According to DFT (PBEsol), Y$_3$Te$_2$Se [P$\bar{3}$m1] (remark: without LO-TO splitting) has an ω$_{max}$(Γ) of 208 cm^-1. According to DFT (PBEsol), Cu2PS4 [I-42m] (+2.4% biaxial strain in the (001) plane, other dimensions held) (remark: without LO-TO splitting) has an ω$_{max}$(Γ) of 494 cm^-1. At the DFT (PBEsol) level, NbRh2Hg [I4/mmm] (remark: without LO-TO splitting) shows an ω$_{max}$(Γ) of 189 cm^-1. At the r2SCAN meta-GGA level, NbBi$_2$KO$_6$ [C2/m] (remark: without LO-TO splitting) shows an ω$_{max}$(Γ) of 825 cm^-1. At the DFT (PBEsol) level, PtAl [Pmmn] (remark: without LO-TO splitting) shows an ω$_{max}$(Γ) of 338 cm^-1. According to MEAM (force field), Mn [R-3m] (+2% biaxial strain in the (0001) plane) (remark: without LO-TO splitting) has an ω$_{max}$(Γ) of 212 cm^-1. According to r2SCAN meta-GGA, zinc-blende InP [F-43m] (-1.5% biaxial strain in the (110) plane) (remark: without LO-TO splitting) has an ω$_{max}$(Γ) of 305 cm^-1. In experiments on unstrained InP (zinc blende, F-43m), the highest zone-centre phonon is 302 cm⁻¹ (confocal micro-Raman). At the DFT-LDA level, SiS$_2$ [P3$_2$21] (remark: without LO-TO splitting) shows an ω$_{max}$(Γ) of 540 cm^-1. Experimentally, SiS2 (bulk chain structure of edge-sharing tetrahedra, Ibam) has a highest zone-centre phonon of 630 cm⁻¹ (Raman). According to r2SCAN meta-GGA, HfO$_2$ [P4$_2$/nmc] (-1.2% biaxial strain in the (001) plane) (remark: without LO-TO splitting) has an ω$_{max}$(Γ) of 714 cm^-1. In the lab, unstrained HfO2 (monoclinic, P21/c) shows a highest zone-centre phonon of 774 cm⁻¹ (highest Raman-active mode, Raman spectroscopy). At the PET-OMAD-S+D3(BJ) (machine-learned potential) level, ordered In$_{0.25}$Al$_{0.75}$P$_{0.25}$Sb$_{0.75}$ [R3m] (remark: without LO-TO splitting) shows an ω$_{max}$(Γ) of 426 cm^-1. At the N12 level, Ac$_2$MgO$_4$ [I4/mmm] (remark: without LO-TO splitting) shows an ω$_{max}$(Γ) of 655 cm^-1. According to HSE06+D3, solid hydrogen peroxide (HO) [P41212] (at 6 GPa) (remark: without LO-TO splitting) has an ω$_{max}$(Γ) of 3329 cm^-1. According to rev-vdW-DF2, SnSTe [C2/m] (-0.8% biaxial strain in the (100) plane) (remark: without LO-TO splitting) has an ω$_{max}$(Γ) of 266 cm^-1. At the r2SCAN meta-GGA level, MoMnTa$_8$ [P$\bar{1}$] (remark: without LO-TO splitting) shows an ω$_{max}$(Γ) of 248 cm^-1. At the r2SCAN meta-GGA level, CdBa$_3$N$_2$O [P4/mmm] (remark: without LO-TO splitting) shows an ω$_{max}$(Γ) of 560 cm^-1. According to HSE06 hybrid DFT, Bi$_3$GaHf$_2$ [P$\bar{4}$m2] (remark: without LO-TO splitting) has an ω$_{max}$(Γ) of 172 cm^-1.